Calculated properties

Li5NBr2 (Immm) | r²SCAN | volume per atom 17.2 A^3/atom
cassiterite (stannic oxide), (100) biaxial strain, ε = +3% | DFT-LDA | volume per atom 12.0 A^3/atom; vs measured: unstrained SnO2 (P42/mnm): volume = 11.92 Å³/atom (diffraction)
NbRu (Cmcm) | r²SCAN | volume per atom 16.1 A^3/atom; vs measured: NbRu (P4/mmm): volume = 15.21 Å³/atom (diffraction)
ordered Si0.5Sn0.25Ge0.25 (Cc), -1% axial strain in the [001] direction | GGA-PBEsol | volume per atom 23.7 A^3/atom
Cu2HgSiSe4 (I-42m), -3% biaxial strain in the (001) plane | HISS+SOC | volume per atom 21.9 A^3/atom
Ga5P2As2Sb (R3m), (10-10) biaxial strain, ε = -0.5% | GGA-PBEsol | volume per atom 22.6 A^3/atom
sodium copper iodide Na4CuI5 (Immm) | GGA-PBEsol | volume per atom 30.2 A^3/atom
ordered Ga0.2Al0.8As (R3m) | GFN1-xTB (tight binding) | volume per atom 22.1 A^3/atom
hexagonal vanadium disilicide, -1.2% axial strain in the [11-20] direction | DFT-LDA | volume per atom 12.1 A^3/atom; vs measured: unstrained VSi2 (P6422): volume = 12.82 Å³/atom (diffraction)
beryllium mercury sulfide Be4HgS5 (R3m) | r²SCAN | volume per atom 16.3 A^3/atom
scandium gallium nitride Sc4Ga3N7 (R-3m) | PET-OMat-S (machine-learned potential) | volume per atom 10.8 A^3/atom
Pt3Se2S6 (P1) | MACE-MPA-0 (machine-learned potential) | volume per atom 18.8 A^3/atom
Mg4Cl3FAt4 (I-42m) | HSE06+D3 | volume per atom 27.8 A^3/atom
Ti4AgAl5 (P4/mmm) | r²SCAN | volume per atom 16.1 A^3/atom
titanium copper boride TiCuB (Cmcm), (001) biaxial strain, ε = -2.25% | r²SCAN | volume per atom 10.5 A^3/atom
barium platinum oxide Ba2PtO4 (Pbam) | optB86b-vdW | volume per atom 16.1 A^3/atom
LaYO2 (R-3m), at 3 GPa | SevenNet-0+D3(BJ) (machine-learned potential) | volume per atom 20.0 A^3/atom
SiC (Imm2), at 8 GPa | r²SCAN | volume per atom 10.9 A^3/atom; vs measured: SiC (R3m) at ambient pressure: volume = 10.36 Å³/atom (diffraction)
zirconium nickel silicide ZrNi2Si2 (I4/mmm), +0.75% axial strain in the [001] direction | BLYP | volume per atom 14.5 A^3/atom; vs measured: unstrained ZrNi2Si2 (I4/mmm): volume = 13.61 Å³/atom (diffraction)
ZrRb2F4Cl2 (C2/m) | r²SCAN | volume per atom 22.5 A^3/atom
lanthanum ruthenium gallium boride LaRu2Ga2B (P4/mmm) | GGA-PBEsol | volume per atom 16.1 A^3/atom
MgYPdAu (F-43m) | MS2 | volume per atom 19.5 A^3/atom
TaNb3Ti2C3 (P3m1) | PET-MAD-S 1.6 (machine-learned potential) | volume per atom 13.7 A^3/atom
Mo-Ru compound MoRu (Pmma) | HSE | volume per atom 14.3 A^3/atom